At the PBEsol level, ordered Mo<sub>0.75</sub>W<sub>0.25</sub>N (#187) (uniaxial strain ε = +0.8% along [11-20]) shows a volume of 10.0 Å³ per atom. According to r²SCAN, ordered In<sub>0.25</sub>Ga<sub>0.75</sub>P<sub>0.25</sub>As<sub>0.75</sub> (#156) (remark: without LO-TO splitting) has a highest optical phonon frequency at Γ of 337 cm^-1. At the HSE12 level, Mo1 Pt1 Rh1 Ta1 (#47) shows a calculated E<sub>gap</sub> of 0.00 eV. According to PBEsol+DMFT, YNbP2 (R-3m) (on the lattice of YHfP2) has a highest long-lived on-site d-electron moment in the paramagnetic (PM) phase of 0.166 μ_B, a largest unscreened (instantaneous) d-shell local moment of 1.769 μ_B and a mass enhancement m*/m of 1.140. At the PBEsol level, Cu2 Pd1 Sr1 (#166) shows a C<sub>33</sub> of 91.39 GPa, a C<sub>44</sub> of 12.13 GPa, a Drude ħω_p (rms average over x, y and z) of 5.488 eV, an ab-plane unscreened plasma frequency of 6.159 eV, a bare c-axis plasma frequency ω<sub>p</sub>,c of 3.807 eV and a product of resistivity and electron mean free path, averaged over directions of 12.50 10⁻¹⁶ Ω m². At the PBEsol level, Cr2 In1 (#139) shows a C<sub>13</sub> of 132.0 GPa, a C<sub>33</sub> of 221.6 GPa, a C<sub>44</sub> of 94.59 GPa, a Poisson's ratio (Voigt–Reuss–Hill average) of 0.284, an aggregate compressional wave velocity V<sub>P</sub> of 5.863 km/s and a transverse acoustic velocity v<sub>T</sub> in polycrystalline form of 3.221 km/s. According to r²SCAN, La1 Mg2 Zn2 (#139) (ε<sub>biax</sub> = -2% in the (110) plane) (remark: without LO-TO splitting) has a highest optical phonon frequency at Γ of 286 cm^-1. When unstrained ZnWO4 (P2/c) is measured, the refractive index is 2.2. At the r²SCAN level, monoclinic ZnWO<sub>4</sub> (+2.4% [001] uniaxial strain, lateral dimensions fixed) shows a min. optical phonon freq. at Γ (imag. as negative) of 79.36 cm^-1, a mean electronic dielectric constant ε<sub>∞</sub> of 4.883 and a directionally averaged long-wavelength refractive index of 2.210. As measured, unstrained Ca1 Co1 O1 S1 (P63mc) has an ordered moment of 2.72 μB (for Co, 8 K, neutron powder diffraction). According to r²SCAN, Ca1 Co1 O1 S1 (#36) (under +4.5% shear between [010] and [100]) has a highest Γ-point phonon frequency of the simulation cell of 645.9 cm^-1, a largest on-site spin moment of 2.253 μ_B, an E<sub>strained</sub> − E<sub>unstrained</sub> of 4.121 meV atom⁻¹ and a shearing stress of 1.761 GPa. According to rVV10, Mg3Ge2ZnO6 (Pm) (on the lattice of Mg3Sn2ZnO6) has a mean nearest-neighbour distance of 2.052 Å and a Ge-site bond length averaged over the 4 nearest neighbours of 2.208 Å. In experiments on MgSe (F-43m), the band gap is 4.05 eV (zinc blende, 300 K). At the HSE06 level, B3 MgSe shows a calculated E<sub>gap</sub> of 3.63 eV. According to r2SCAN+D3(BJ), SrSnO3 (C2/m) has a mean electronic dielectric constant ε<sub>∞</sub> of 3.576 and a directionally averaged long-wavelength refractive index of 1.891. According to HSE06+D3(BJ), S2 Ta1 (#164) (in the TaSe<sub>2</sub> lattice) has a min. optical phonon freq. at Γ (imag. as negative) of 218.8 cm^-1. At the HSE06 level, Ag4 Ni1 (#87) shows a volume of 16.2 Å³ per atom. As measured, unstrained MoTe2 (P63/mmc) has a smallest direct gap of 1.06 eV (spectroscopic ellipsometry). At the RS-DDH level, 2H-MoTe2 (P63/mmc) (+2% uniaxial strain along [11-20]) shows a calculated minimum direct energy gap of 1.208 eV. At the GW (G0W0 from HSE06) level, ordered Sc<sub>0.25</sub>Al<sub>0.75</sub>N (#38) (ε<sub>biax</sub> = -1% in the (010) plane) shows a calculated E<sub>gap</sub> of 4.56 eV. According to PET-OMat-S (machine-learned potential), Au2 Ge1 S2 Se2 Sr1 (#5) has a polycrystalline shear modulus in the Voigt-Reuss-Hill approximation of 8.82 GPa, a modulus of elasticity (Hill average) of 23.28 GPa, a Poisson's ratio (Voigt–Reuss–Hill average) of 0.320, an aggregate compressional wave velocity V<sub>P</sub> of 2.368 km/s, a transverse acoustic velocity v<sub>T</sub> in polycrystalline form of 1.219 km/s and a Debye characteristic temperature from elastic data of 135.2 K. At the PBEsol level, Cu2 La1 Ni3 (#191) (ε<sub>biax</sub> = +2.4% in the (0001) plane) (remark: without LO-TO splitting) shows a highest optical phonon frequency at Γ of 300 cm^-1. At the PBEsol level, Cu2 Se1 (#224) (remark: without LO-TO splitting) shows a highest optical phonon frequency at Γ of 343 cm^-1. At the LDA level, Sn2 Zr1 (#70) shows a density of states N(E) averaged over approximately E<sub>F</sub> ± 0.2 eV of 0.338 states/eV per atom. According to rev-vdW-DF2, ordered Mg<sub>0.5</sub>Zn<sub>1.5</sub>Pd (#191) has a density of states N(E) averaged over approximately E<sub>F</sub> ± 0.2 eV of 0.321 states/eV per atom. At the r2SCAN+D3(BJ) level, Br4 Hf1 (#13) shows a highest Γ-point phonon frequency of the simulation cell of 252.3 cm^-1. At the PBEsol+SOC level, In1 Ti1 Zr1 (#107) shows a density of states N(E) averaged over approximately E<sub>F</sub> ± 0.2 eV of 0.707 states/eV per atom and a mean Fermi velocity ⟨v<sub>F</sub>⟩ of 3.115 10⁵ m/s. According to HSEsol+SOC, Co1 P1 Se1 (#198) has a volume of 13.9 Å³ per atom.